Calculated properties

DFT-LDA predicts that TiSiC2 (P3m1) (-1% biaxial strain in the (0001) plane) (remark: without LO-TO splitting) has an ω_max(Γ) of 740 cm^-1. SevenNet-0 (machine-learned potential) gives GeSiW (Cm) (under uniaxial strain of +3% in the [010] direction, other dimensions fixed) a strain energy of 9.571 meV atom⁻¹ and an applied uniaxial stress (σ > 0 for tension) of 6.810 GPa. DFT-LDA predicts that Lu₂MgO₄ (I4/mmm) has an atomic volume of 10.8 Å³ per atom. GGA-PBEsol predicts that CoMnSn (P6₃/mmc) has a ρ of 9.189 g/cm3, a mean nearest-neighbour distance of 2.530 angstrom, a cell length a of 4.299 angstrom, a unit cell dimension c of 5.251 angstrom and an average distance from the Co site to its 11 nearest neighbors of 2.686 angstrom. Experiment gives CoMnSn (P63/mmc) a density of 9.17 g/cm³ (Ni2In type, 295 K, X-ray density, X-ray powder diffraction) and a = 4.258, c = 5.36 Å (Ni2In type, 295 K, X-ray powder diffraction). PBE+D3(BJ) gives LaLuO₃ (lanthanum lutetium oxide) (P3m1) (+1.6% [0001] uniaxial strain) a strain energy of 1.322 meV atom⁻¹ and an applied uniaxial stress (σ > 0 for tension) of 1.780 GPa. PET-MAD-S 1.6 (machine-learned potential) predicts that GeHf2C2Sn (P3m1) has an atomic volume of 18.5 Å³ per atom. SCAN predicts that α-gallium nitride has a calculated band gap Eg of 2.23 eV. In experiments on it, the band gap is 3.34 eV. HSE06@PBE predicts that a sheet of CdSeMoO6 (+1.5% biaxial strain in its plane) has a calculated direct gap Eg,dir of 5.043 eV.